Simulation summary

Within r2SCAN, K2NaAg3Sb2 (R-3m) is found to have a lowest optical-branch frequency at the BZ center (negative for an imaginary mode) of 19.27 cm⁻¹, an average high-frequency dielectric constant of 8.822 and an orientationally averaged refractive index in the long-wavelength limit of 2.970.

Within r2SCAN+D3(BJ), ordered CsNa$_{0.5}$Li$_{0.5}$Te$_{0.5}$Se$_{0.5}$ (I2$_1$2$_1$2$_1$) is found to have a hole effective mass m$_h$* harmonically averaged over directions of 0.981 m₀.

Within HSE06+BSE, WO$_2$Cl$_2$ (Pmc2$_1$) (-1% equibiaxial strain in (100)) is found to have an electron–hole binding energy of the lowest direct excitonic state of 0.827 eV.

LiSbSe$_2$ (R-3m) was studied in PBEsol, where its V/N equals 22 Å³/atom.

MgZnHg$_4$Se$_4$Te$_2$ (Cm) (under 2 GPa) was studied in HSE06, where its calculated smallest direct gap equals 0.804 eV.

Within HSE06, C49 ZrSi$_2$ (under 9 GPa) is found to have a V/N of 16 Å³/atom. Experimentally, ZrSi2 (Cmcm) at ambient pressure has a volume of 16.71 Å³/atom (diffraction).

Rb$_2$SnTeO$_6$ (R3) was studied in TASK (remark: doubtful), where its hole effective mass m$_h$* harmonically averaged over directions equals 7.004 m₀.

Within SevenNet-0 (machine-learned potential), Sm$_6$IrO$_{12}$ (R-3) (remark: without LO-TO splitting) is found to have a highest-frequency Γ mode without LO–TO splitting of 616 cm⁻¹.